First-principles data

formula & space group & system & theory & result & expt. \\
\hline
cubic perovskite O$_3$PbSn & - & - & GW (G0W0@PBE) & computed band gap 2.61 eV & O3PbSn (Fd-3m): band gap 2.8 eV (powder, UV-vis diffuse reflectance) \\
trigonal C$_4$GeSi$_3$ & P3m1 & +0.75% [0001] uniaxial strain & PET-OMat-S+D3(BJ) (machine-learned potential) & volume 10.7 Å³/atom & - \\